Calculated properties

DFT (PBEsol) gives wurtzite InN in P63mc (remark: without LO-TO splitting) a top optical phonon of 562 cm-1. Experimentally, InN (F-43m) has a highest zone-centre phonon of 457 cm⁻¹ (film, Raman scattering).